DFT results

CaB3O3(OH)5·4H2O (P21/c); SCAN (remark: it relaxed far from the starting structure); elastic stiffness constant C33 51.6 GPa; elastic stiffness constant C44 26.5 GPa; elastic stiffness constant C66 15.6 GPa
α-LiZnPO4; r²SCAN+D4; lattice constant a 17.171 Å; b 9.687 Å; c 16.977 Å; β angle 111.11 deg
tetragonal Ca2MgSi2O7 (P-421m, No. 113); optB86b-vdW; bulk modulus B 93 GPa [measured: bulk modulus = 99 GPa (powder, synchrotron X-ray diffraction below about 1.7 GPa)]
monoclinic KZn4(BO3)3 (P2/c, No. 13); DFT-PBEsol; computed direct band gap 2.92 eV
KAg2PS4 (I-42m); DFT-PBEsol; computed direct band gap 1.69 eV
cattierite (CoS2); DFT-PBEsol; lattice constant a 5.403 Å [measured: a = 5.535 Å (pyrite)]
cubic potassium iodide (KI) (Fm-3m, No. 225); DFT-PBEsol (remark: of the electrons alone, at long wavelengths); n 1.72; refractive index anisotropy (Δn) 0.000 [measured: refractive index = 1.667 (cubic, at 589 nm)]
KSb5S8 (Pc); rev-vdW-DF2; lattice constant a 8.257 Å; b 19.442 Å; c 12.026 Å; β angle 131.65 deg
rhombohedral Na3Li(SO4)2·6H2O (R3c, No. 161); r²SCAN+D3; lattice constant a 8.312 Å; c 29.808 Å [measured: a = 8.44, c = 30.19 Å]
CaSi2B2O8 (Pnma); DFT-PBE; volume per atom 10.8 Å³/atom [measured: volume = 10.45 Å³/atom (298 K, diffraction)]
scheelite-type PbMoO4; vdW-DF2; G (polycrystalline average) 24.2 GPa; Young's modulus of a randomly oriented polycrystal 64.5 GPa; isotropic Poisson's ratio 0.334; elastic stiffness constant C11 97.6 GPa; elastic stiffness constant C12 57.7 GPa; elastic stiffness constant C13 47.7 GPa [measured: shear modulus = 25 GPa (wulfenite, single crystal, 298 K, isotropic average), Young's modulus = 66 GPa, Poisson's ratio = 0.348 (298 K, Hill average from single-crystal elastic constants, ultrasonic pulse), C11 = 109 GPa (wulfenite, 298 K), C12 = 68.3 GPa (single crystal), C13 = 53 GPa (wulfenite, 298 K)]
calcite-type FeBO3 (R-3c, No. 167); r²SCANh; spin moment at the Fe site 4.05 μB [measured: ordered moment = 4.7 μB (for Fe, at 77 K)]